Calculated properties

Formula & Symmetry & Case & Method & Remark & Average volume per atom [Å³/atom] & experimental value \\
\hline
Pt3S2Se4 & Cm & uniaxial strain ε = +1% along [001] & GFN1-xTB (tight binding) & doubtful: it relaxed to a cell whose proportions differ from the given one's by over 8% & 19.0 & - \\
SrPb2Zr3O9 & Amm2 & - & GGA-PBEsol & - & 14.4 & - \\
ZnSnS3 & P3m1 & starting from the P3m1 structure & PET-OMat-S+D3(BJ) (machine-learned potential) & - & 22.3 & - \\
nickel (Ni) & - & - & GGA-PBE & - & 10.9 & volume 10.94 Å³/atom (diffraction) \\
MgZnO2 & P4/mmm & biaxially strained by +0.75% in the (001) plane & WC & - & 9.7 & - \\
Dy2MnRu & P3c1 & - & GGA-PBE & - & 22.1 & - \\
Mn6InO8 & R-3m & - & PBE+U & - & 15.2 & - \\
Mo2Se3Te & P-3m1 & - & PET-OMat-S+D3(BJ) (machine-learned potential) & - & 20.8 & - \\
PbAl2ZrO6 & I-42m & under 5 GPa & CHGNet 0.3.0+D3(BJ) (machine-learned potential) & - & 10.2 & - \\
IrNi3Ge2Si2 & Pm & biaxially strained by +3% in the (001) plane & revPBE & - & 14.2 & - \\
Mg3ZnO4 & Pmmm & uniaxial strain ε = -1% along [100] & PET-MAD-S 1.6 (machine-learned potential) & - & 9.3 & - \\
rutile vanadium(IV) oxide & P42/mnm & biaxially strained by -0.8% in the (100) plane & SevenNet-0 (machine-learned potential) & - & 10.3 & unstrained VO2 (P42/mnm): volume 9.77 Å³/atom (diffraction) \\
indium pyrosilicate (In2Si2O7) & C2/m & uniaxial strain ε = -2.4% along [100] & PET-OMat-S (machine-learned potential) & - & 12.3 & unstrained In2Si2O7 (C2/m): volume 11.89 Å³/atom (300 K, diffraction) \\
kesterite-type Cu2ZnGeTe4 & - & biaxially strained by +1.6% in the (001) plane & MACE-MPA-0 (machine-learned potential) & - & 28.7 & - \\
In2Ga2P3As & R3m & - & PET-OMat-S+D3(BJ) (machine-learned potential) & - & 23.6 & - \\
Zr2Ag & I4/mmm & at 6 GPa & MEAM (force field) & doubtful: it relaxed to a cell whose proportions differ from the given one's by over 8% & 20.1 & Zr2Ag (I4/mmm) at ambient pressure: volume 21.08 Å³/atom (diffraction) \\